Computed values

We ran LDA on inverse Heusler Fe2CoGe and found that its magnetic moment is 1.19 μB/atom. Experiment gives Fe2CoGe (F-43m) a saturation moment per atom of 1.25 μB (polycrystal, 5 K, SQUID magnetometry at 5 T). When As2O5 (P63/mmc) is calculated with HSE06+D3, the density is 3.194 g/cm³, the mean distance to the nearest neighbour is 1.614 Å, the lattice constant a is 5.522 Å, the lattice constant c is 9.051 Å and the mean distance from the As site to its first shell of neighbours is 1.616 Å. Measurements on As2O5 (amorphous) find a density of 4.32 g/cm³ (298 K). When Zr8W (I4/mmm) ((001)-plane biaxial strain: -1%) is calculated with PET-MAD-S 1.6 (machine-learned potential), the energy relative to the unstrained cell is 0.869 meV/atom and the mean in-plane stress, positive in tension is -0.593 GPa. When Sc2O3 (C2/m) is calculated with HSEsol, the computed band gap is 5.47 eV. In experiments on Sc2O3 (Ia-3), the band gap is 5.9 eV (single crystal).